When bulk InLiI4O12 (P-1) is measured, the band gap is 4.27 eV (optical diffuse reflectance). HSE06+D3 predicts that a 2D form of InLiI4O12 (P-1) (2 layers) has a calculated minimum direct band gap of 4.806 eV.